Computed values

Crystal & Space group & System & Method & Remark & Result & experimental value \\
\hline
Al$_{2}$Ta$_{3}$Ti$_{3}$C$_{4}$ & P$\bar{3}$m1, #164 & (0001)-plane biaxial strain: -1.2% & PBE & - & strain component in the direction normal to (0001) 0.710 % & - \\
manganese phosphorus triselenide & C2, #5 & - & rev-vdW-DF2 & - & Se-site bond distance averaged over the first neighbor shell 2.432 Å & - \\
Ba3Mn4Hg6In & Immm & - & PBE & - & formation energy from the elements -0.01 eV/atom & - \\
Sn$_{2}$GeSi & R3m, #160 & at 0.5 GPa & r2SCAN & - & volume per atom 27.8 A^3/atom & - \\
Ti$_{3}$SrBa$_{2}$O$_{9}$ & P4/mmm, #123 & -4.5% strain along [100], no Poisson relaxation & r2SCAN & - & theoretical min. direct gap 2.386 eV & - \\
α-gallium phosphate & P3$_{1}$21, #152 & (0001)-plane biaxial strain: +2.4% & PBE & - & lattice constant a 5.130 Å; length of lattice vector c 11.12 Å; theoretical density 3.239 g cm⁻³; average distance from each atom to its closest neighbor 1.597 Å; d$_{min}$(P–first shell) 1.547 Å; first-shell P bond distance (max.) 1.548 Å & unstrained GaPO4 (P3121): density 3570 kg/m³, or 3.57 g/cm³; unstrained GaPO4 (α-quartz structure, P3121): a = 4.874, c = 11.033 Å (173 K, diffraction) \\
rock-salt hafnium nitride & Fm$\bar{3}$m, #225 & - & LAK & - & formation energy from the elements -1.80 eV/atom & formation enthalpy -369.3 kJ/mol (298 K) \\
molybdenum ditelluride & - & sheet & LDA & - & electron affinity 3.90 eV & - \\
ReVNb$_{2}$ & P2/m, #10 & +2% strain applied along the [010] axis & PBEsol & - & volume per atom 15.6 A^3/atom & - \\
forsterite (Mg2SiO4) & Pnma & at 7.5 GPa & HSE06@PBE & - & theoretical band gap 7.09 eV & Mg2SiO4 (Pnma) at ambient pressure: optical gap 8.4 eV (optical absorption and reflectivity) \\
4H-germanium & P6$_{3}$/mmc, #194 & (10$\bar{1}$0)-plane biaxial strain: +2.25% & GFN1-xTB (tight binding) & - & energy relative to the unstrained structure 9.331 meV per atom; average in-plane stress (tensile positive) 2.673 GPa & - \\
NiSe & P42/mmc & +3% uniaxial strain along [001], other dimensions held & PBEsol & - & min. optical phonon freq. at Γ (imag. as negative) 123.7 1/cm & - \\
GeSi$_{2}$O$_{6}$ & C222, #21 & +3% strain along [010], no Poisson relaxation & PBE & doubtful & hole effective mass (harmonic mean over directions) 3.106 m_0; energy relative to the unstrained structure 5.637 meV per atom & - \\
Hg2AsI & R3m & - & LDA & - & volume per atom 32.3 A^3/atom & - \\
ReWO$_{6}$ & P4/mmm, #123 & - & PET-MAD-S 1.6 (machine-learned potential) & - & Debye temperature from elastic constants 582.9 K & - \\
perovskite lanthanum vanadite & Pnma, #62 & (001)-plane biaxial strain: -1% & SevenNet-0 (machine-learned potential) & - & volume per atom 12.6 A^3/atom & unstrained LaVO3 (Pnma): volume 12.08 Å³/atom (diffraction) \\
cubic STO & Pm$\bar{3}$m, #221 & - & optB88-vdW & - & Hill shear modulus 113.4 GPa; polycrystalline Young's modulus (Hill) 280.5 GPa; elastic stiffness constant C$_{11}$ 329.3 GPa; elastic stiffness constant C$_{12}$ 102.1 GPa; elastic stiffness constant C$_{44}$ 113.2 GPa & shear modulus 117 GPa (perovskite, isotropic aggregate), Young's modulus 285 GPa, C11 318 GPa (cubic, single crystal, 298 K), C12 102 GPa (cubic perovskite, single crystal, 300 K, resonant ultrasound spectroscopy), C44 121.5 GPa (cubic, single crystal, 298 K, adiabatic) \\
B$_{6}$N$_{5}$P & Cm, #8 & - & r2SCAN & - & hole effective mass (harmonic mean over directions) 0.328 m_0 & - \\
SnIn$_{2}$Au$_{3}$ & C2/m, #12 & - & PW91 & doubtful: it includes the strain energy of another functional's geometry & formation energy from the elements -0.07 eV/atom & - \\
AlGaN$_{2}$ & Pmc2$_{1}$, #26 & - & r2SCAN & - & min. optical phonon freq. at Γ (imag. as negative) 147.5 1/cm; average high-frequency dielectric constant 4.755; n$_{avg}$ (long-wavelength limit, mean over directions) 2.180 & Al0.5Ga0.5N (alloy, P63mc): electronic permittivity 4.4 (film, in the basal plane, infrared ellipsometry) \\
B11 AgTi & P4/nmm, #129 & - & MACE-MPA-0 (machine-learned potential) & - & volume per atom 17.3 A^3/atom & AgTi (P4/mmm): volume 17.17 Å³/atom (diffraction) \\
Sb2Te3 & - & sheet & optB88-vdW & - & electron affinity 3.65 eV & - \\
Sn$_{2}$LaNaO$_{6}$ & P4/mmm, #123 & - & MACE-MPA-0 (machine-learned potential) & - & formation energy from the elements -2.23 eV/atom & - \\
WVO$_{5}$ & I4mm, #107 & - & PBE & - & volume per atom 16.9 A^3/atom & - \\